First-principles data

Crystal	Space group	Case	Method	Cell volume per atom [A^3/atom]	observed
β-tellurium trioxide	-	under uniaxial strain of -1.6% in the [0001] direction	PET-OMAD-S (machine-learned potential)	12.2	unstrained TeO3 (R-3c): volume = 11.35 Å³/atom (diffraction)
Pd2In3	P-3m1	+2.4% biaxial strain in the (0001) plane	DFT (PBEsol)	20.3	-